First-principles data

NaCrTiS$_{4}$ (space group Cm, #8), at 2.5 GPa by TPSSh → calculated band gap 0.90 eV
NaCaAsO$_{4}$ (space group I-4, #82) by r2SCAN → volume 17.5 Å³ per atom [lab value: NaCaAsO4 (Pnma): volume = 14.32 Å³/atom (173 K, diffraction)]